DFT results

crystal; space group; case; experimental value; theory; remark; result
tetragonal CoMoSi4; P4/mmm; -; -; SevenNet-l3i5 (machine-learned potential); without LO-TO splitting; top zone-centre optical mode 414 cm-1
hexagonal SSeTi; P63mc; on the lattice of MoSSe; -; LDA; -; electronic DOS in a window of about ±0.2 eV centered on the Fermi energy 0.465 states/eV per atom
orthorhombic CoMn3Ni4; Cmmm; +1.6% biaxial strain in the (001) plane; -; PBE; -; "first-shell Co bond distance (max.) 2.691 angstrom; lattice strain Δd/d_0 of the (001) planes -1.149 %"
orthorhombic As2In4PSb; Amm2; -; -; PET-OMat-S (machine-learned potential); -; frequency of the lowest Γ-point optical mode (negative values denote imaginary frequencies) 31.40 cm-1
monoclinic InLuO8Ta2; P2; +1.5% biaxial strain in the (001) plane; -; r2SCAN; -; "unit-cell parameter a 5.004 angstrom; b-axis length 5.852 angstrom; lattice constant c 5.119 angstrom; density 8.640 g/cm³; average distance from each atom to its closest neighbor 1.968 angstrom; shortest center-to-vertex distance in the O coordination polyhedron 1.891 angstrom"
tetragonal Mg5O7Zn2; I4/mmm; -; -; PBE; -; "unit-cell parameter a 3.025 angstrom; lattice constant c 29.89 angstrom; density 4.422 g/cm³; average distance from each atom to its closest neighbor 2.125 angstrom"
monoclinic ordered Ga0.25Al0.75N; Pm; -2% uniaxial strain along [100]; -; PET-MAD-S 1.6 (machine-learned potential); -; cell volume per atom 10.5 Å^3/atom
monoclinic Co2NiPtSi4; Pm; +2% biaxial strain in the (010) plane; -; PBEsol; -; "electronic DOS in a window of about ±0.2 eV centered on the Fermi energy 0.336 states/eV per atom; energy difference ΔE with respect to the unstrained lattice 4.207 meV/atom; mean in-plane stress σ_∥ (positive = tensile) 2.580 GPa"
HfS4Se2Sn2; -; two-dimensional structure, -2.4% biaxial strain in its plane; -; PBE; -; "energy difference ΔE with respect to the unstrained lattice 12.61 meV/atom; avg. in-plane σ_2D (tension > 0) -2.143 N/m"
α-Ga2O3; R-3c; at 6 GPa; Ga2O3 (C2/m) at ambient pressure: volume 10.44 Å³/atom (273 K, diffraction); PET-MAD-S 1.6 (machine-learned potential); -; cell volume per atom 9.4 Å^3/atom
rock-salt MgS; Fm-3m; -; -; B3LYP; -; calculated direct gap E_g,dir 5.434 eV
orthorhombic HgSeTeZn; Amm2; -; -; PBE; -; ΔH_f -0.21 eV per atom
tetragonal AsNbO5; P4/nmm; -; -; PBEsol; -; "density 4.527 g/cm³; average distance from each atom to its closest neighbor 1.722 angstrom; unit-cell parameter a 6.725 angstrom; lattice constant c 4.021 angstrom; mean distance between the arsenic site and the 4 closest atoms 1.694 angstrom"
rhombohedral BrCsPSc; R3m; -; -; LDA; -; calculated direct gap E_g,dir 1.699 eV
trigonal Ge2Te5Y2; P-3m1; +1.5% biaxial strain in the (0001) plane; -; LDA; -; cell volume per atom 30.0 Å^3/atom
monoclinic IrO8RuSr4; C2/m; -; -; SevenNet-0 (machine-learned potential); -; "Hill shear modulus 40.14 GPa; Hill-averaged Young's modulus 108.1 GPa; VRH Poisson's ratio 0.346; longitudinal sound velocity v_l (polycrystalline) 5.147 km/s; polycrystalline transverse sound velocity 2.497 km/s; elastic-constant Debye temperature T_D 344.8 K"
trigonal AsIrPPb; P3m1; +1% biaxial strain in the (0001) plane; -; r2SCAN; -; "electronic DOS in a window of about ±0.2 eV centered on the Fermi energy 0.389 states/eV per atom; Fermi velocity averaged over the Fermi surface 6.717 10⁵ m/s; energy difference ΔE with respect to the unstrained lattice 2.505 meV/atom; mean in-plane stress σ_∥ (positive = tensile) 1.649 GPa"
Li4NbO4; I4/m; at 16 GPa; -; PBEsol; -; electronic DOS in a window of about ±0.2 eV centered on the Fermi energy 0.027 states/eV per atom
monoclinic Ba3HfO9Ti2; Cm; -; -; PBEsol; -; cell volume per atom 13.2 Å^3/atom
monoclinic Fe3Mn2Ni5; P2/m; -; -; PBE; -; magnetic moment 1.81 μB per atom
Li2Cr3NbO8; R-3m; on the lattice of Li2Ti3NbO8; -; PBE; -; magnetic moment 0.64 μB per atom
hcp Hf; -; -; volume 22.38 Å³/atom (diffraction); PBEsol; -; cell volume per atom 21.7 Å^3/atom
hexagonal ordered W0.5Mo0.5Te2; P-6m2; -1.6% uniaxial strain along [1-100]; -; rVV10; -; frequency of the lowest Γ-point optical mode (negative values denote imaginary frequencies) 21.77 cm-1
tetragonal Ba3O7Pb2; I4/mmm; -; -; PET-OMat-S (machine-learned potential); -; "Hill shear modulus 53.01 GPa; Hill-averaged Young's modulus 133.0 GPa; c11 167.1 GPa; c12 42.79 GPa; c13 54.34 GPa; c33 177.5 GPa"